At the GAM level, rhombohedral CdSnO₃ in #161 shows a calculated direct gap Eg,dir of 1.183 eV. Experimentally, CdSnO3 (Pnma) has a band gap of 3.0 eV (powder).

According to r2SCAN, the (100) surface of Rh3Sn4 in C2/m (12.5 Å film) has an average nearest-neighbor distance of 2.635 Å, a geometric slab thickness excluding atomic radii of 11.28 Å and a shortest interatomic distance of 2.581 Å.

At the HISS level, a (111)-oriented surface of cubic Ca₈Rh in #225 (6.4 Å thick) (remark: doubtful) shows a work function φ of 2.8 eV.

According to PBEsol, a neutral Zn vacancy (site 2 of 2) in Hf5CuZn4 in P4/mmm (40-atom cell, from the pure elements) has an energy of formation of 1.7 eV.

According to HSE06, orthorhombic Ti₈In₂N₄SeS in #44 (remark: doubtful: it includes the strain energy of another functional's geometry) has a heat of formation of -1.4 eV per atom.

According to HSE12s, a (101)-oriented surface of tetragonal Ti₄VGe₃ in #140 (8.8 Å thick) has a work function φ of 3.8 eV.

According to PBEsol, a (111)-oriented surface of cubic Rb₂PoBr₆ in #225 (6.2 Å thick) has a calculated direct gap Eg,dir of 2.743 eV.

At the PBEsol level, a (001) film of YAgS2 (about 12 Å thick (on the ordered crystal's own axes)) shows an ionization energy of 5.5 eV.

At the r2SCAN level, a (110)-oriented surface of tetragonal FePt₄Pd₄ in #139 (5.8 Å thick) shows a magnetic moment per atom of 0.6 μB/atom.

At the PET-MAD-S 1.6 (machine-learned potential) level, trigonal Sc₂ZrN₃ in #164 (remark: without LO-TO splitting) shows a highest phonon wavenumber at q = 0 (without LO–TO splitting) of 581 1/cm.

At the PBEsol level, a (110)-oriented surface of monoclinic V₃S₄ in #12 (6.1 Å thick) (remark: not the ground state) shows an average nearest-neighbor distance of 2.238 Å, a geometric slab thickness excluding atomic radii of 5.539 Å and a shortest interatomic distance of 2.198 Å.

At the HSE06 level, monoclinic Hf₂NbVN₄ in #8 shows an average DOS within approximately ±0.4 eV of the Fermi level of 0.169 states/eV per atom.

According to AM05, a neutral cesium vacancy in trigonal Cs₂NaMnH₆ in #164 (30-atom cell, chemical potentials of the pure elements) (remark: doubtful: it includes the strain energy of another functional's geometry) has an energy of formation of 1.3 eV.

At the r²SCAN+SOC level, a neutral rhodium vacancy in orthorhombic Mo₂IrRh in #25 (32-atom cell, chemical potentials of the pure elements) shows an energy of formation of 3.2 eV.

At the HSE06+D3(BJ) level, CuN3C3H4Cl in P-1 shows a calculated maximum gap around the Fermi energy of 3.838 eV and a calculated energy gap between occupied and unoccupied states of 3.838 eV.

At the r2SCAN level, an yttrium-for-molybdenum substitution in A15 Mo₃Ge in #223 (on 1 of 24 sublattice sites) shows a ΔE_sub of 1.1 eV.